Crystal; Symmetry; Case; Method; Remark; Highest phonon wavenumber at q = 0 (without LO–TO splitting) [1/cm]; measured
Ga2TeSe; P-3m1; +1.5% uniaxial strain along [1-100]; r2SCAN+rVV10; without LO-TO splitting; 294; -
rhombohedral SiC; R-3m; uniaxially strained by -1.6% along [11-20]; MEAM (force field); without LO-TO splitting; 1548; unstrained SiC (3-layer polytype, F-43m): highest zone-centre phonon 795 cm⁻¹ (Raman)
monoclinic Hf2Zr2Si3Ge; Pm; -; SevenNet-l3i5 (machine-learned potential); without LO-TO splitting; 366; -
L12 PdCu3; Pm-3m; -; PET-OMat-S (machine-learned potential); without LO-TO splitting; 233; -
rhombohedral Lu4PtAuAg2; R-3m; -; PET-OMAD-S (machine-learned potential); without LO-TO splitting; 115; -
HgZnSe2; R-3m; -; PET-MAD-S 1.6 (machine-learned potential); without LO-TO splitting; 163; -
orthorhombic ordered Cd0.25Zn0.75O; Amm2; +4.5% (001) biaxial strain, out-of-plane dimension fixed; SevenNet-l3i5+D3(BJ) (machine-learned potential); without LO-TO splitting; 474; -
hexagonal TiS; P63/mmc; +2.25% (0001) biaxial strain, out-of-plane dimension fixed; DFT-r2SCAN; without LO-TO splitting; 326; -
monoclinic BaSrSb4O12; P2/m; -; MACE-MPA-0 (machine-learned potential); without LO-TO splitting; 664; -
alpha-GaN; -; (11-20) plane strained biaxially by -1.5%; GFN1-xTB (tight binding); without LO-TO splitting; 481; unstrained GaN (P63mc): highest zone-centre phonon 692 cm⁻¹ (300 K, inelastic x-ray scattering)
marcasite-type FeP2; Pnnm; -; DFT-r2SCAN; without LO-TO splitting; 497; -
monoclinic ordered Mg0.75Zn0.25O; Cm; -; DFT-PBE; without LO-TO splitting; 531; -
fluorite-type PtGa2; Fm-3m; -; PET-OMAD-S (machine-learned potential); without LO-TO splitting; 171; -
trigonal Sr2TiNbSe6; P-3m1; -; DFT-PBE; without LO-TO splitting; 295; -
tetragonal ordered Hg0.5Zn0.5Te; P-4m2; uniaxially strained by -3% along [001]; Stillinger-Weber (force field); without LO-TO splitting; 262; -
hexagonal ZrSi2C3; P63mc; -; SevenNet-0 (machine-learned potential); without LO-TO splitting; 851; -
tetragonal CSi9; I-4; -; GFN1-xTB (tight binding); without LO-TO splitting; 522; -
CdI2-type MgBr2; -; (0001) plane strained biaxially by -1%; DFT (LDA); "doubtful; without LO-TO splitting"; 325; -
dhcp Pd; -; -; DFT-PBEsol; without LO-TO splitting; 229; -
orthorhombic Be2Cd2Se3Te; Pmm2; -; DFT-PBE; without LO-TO splitting; 471; -
cubic InF3; Pm-3m; -3% (110) biaxial strain, out-of-plane dimension fixed; DFT-PBE; without LO-TO splitting; 633; -
YAl2Si2; P-3m1; at 8 GPa; DFT-PBEsol; without LO-TO splitting; 425; -
PtPb; P63/mmc; -; DFT-PBEsol; without LO-TO splitting; 169; -
tetragonal SrCdF4; P4/mmm; cell parameters taken from SrPbF4; DFT-PBEsol; without LO-TO splitting; 318; -